First-principles data

With DFT (r2SCAN), we obtain for Sr2Ru4Si2AsP (Amm2) (-3% uniaxial strain along [010], other dimensions held) an electronic DOS in a window of about ±0.2 eV centered on the Fermi energy of 0.447 states/eV per atom, an E_strained − E_unstrained of 14.90 meV per atom and an axial stress under uniaxial loading (tensile positive) of -8.791 GPa.
Calculations on NaGaGe (P6_3/mmc) with rSCAN yield a theoretical Eg (direct) of 0.791 eV.
With hybrid DFT (HSE06), we obtain for NiIn2 (Fm-3m) (+2% biaxial strain in the (001) plane) a theoretical band gap Eg of 0.00 eV.
With PET-OMat-S (machine-learned potential), we obtain for In4BP5 (R3m) an arithmetic mean of the Voigt and Reuss shear moduli of 21.96 GPa, a Young's modulus (Voigt–Reuss–Hill average) of 59.16 GPa, a C11 of 82.76 GPa, a C12 of 60.44 GPa, a C13 of 38.79 GPa and a C33 of 145.3 GPa.
With HSE06+D3(BJ), we obtain for SrCl2 (P-3m1) a theoretical Eg (direct) of 6.467 eV. In the lab, SrCl2 (Fm-3m) shows a band gap of 7.5 eV (Cl K and L2).
Calculations on CuIn3P2S2 (P-4m2) with TM (remark: doubtful: the gap is so narrow that the bands may be crossed or inverted) yield a theoretical Eg (direct) of 0.135 eV.
With hybrid DFT (HSE06), we obtain for BaAl2O4 (Ama2) (+1% biaxial strain in the (001) plane) a theoretical Eg (direct) of 5.564 eV. In the lab, BaAl2O4 (P63) shows an optical gap of 6.5 eV (roughly, at 10 K, by ultraviolet excitation spectroscopy, on a powder).
With r²SCAN+D3(BJ), we obtain for K2NiF4-type Ba2ZrO4 (remark: without LO-TO splitting) a highest optical phonon frequency at Γ of 538 cm^-1.
With hybrid DFT (HSE06), we obtain for BaYAgSTeSe (Cmc2_1) (remark: doubtful: it includes the strain energy of another functional's geometry) a ΔE_mix vs. Cmcm BaYAgSSe2 and Cmcm BaYAgSTe2 of 6.181 meV per atom.
Calculations on Hf2Zr4Ni3Ru3 (I4/mmm) with DFT (PBEsol) yield an electronic DOS in a window of about ±0.4 eV centered on the Fermi energy of 0.822 states/eV per atom, an arithmetic mean of the Voigt and Reuss shear moduli of 45.47 GPa, a Young's modulus (Voigt–Reuss–Hill average) of 125.6 GPa, a maximum zone-centre phonon frequency ω_max of the modelled cell of 212.1 cm^-1, a VRH Poisson's ratio of 0.381 and a vL (polycrystal) of 4.831 km/s.
Calculations on MoIrGe (F-43m) with PBEsol+SOC yield an atomic volume of 17.0 Å³/atom.
With r²SCAN+SOC, we obtain for In2Te (R-3m) (at 2 GPa) a theoretical band gap Eg of 0.00 eV.
With r²SCAN+D3(BJ), we obtain for Ba2SiF8 (C2/m) (remark: doubtful) a reciprocal of the direction-averaged inverse hole effective mass of 2.708 m_e.
Calculations on ScTiO (P4/nmm) with hybrid DFT (HSE06) yield a C33 of 205.6 GPa, a C44 of 122.1 GPa, a VRH Poisson's ratio of 0.277, a vL (polycrystal) of 7.721 km/s, a shear sound speed (polycrystalline) of 4.286 km/s and an elastic Debye temperature θD of 601.9 K.
With hybrid DFT (HSE06), we obtain for MgSe (P2_1/m) (at 1.5 GPa) a theoretical Eg (direct) of 2.709 eV. When MgSe (zincblende, F-43m) at ambient pressure is measured, the band gap is 4.0 eV.
With DFT (PBEsol), we obtain for RuGa2 (P4/mmm) an electronic DOS in a window of about ±0.4 eV centered on the Fermi energy of 0.388 states/eV per atom, an arithmetic mean of the Voigt and Reuss shear moduli of 72.45 GPa, a Young's modulus (Voigt–Reuss–Hill average) of 186.5 GPa, a maximum zone-centre phonon frequency ω_max of the modelled cell of 321.5 cm^-1, an intraband plasma frequency ωp (isotropic average) of 6.562 eV and a ħω_p,ab of 6.870 eV.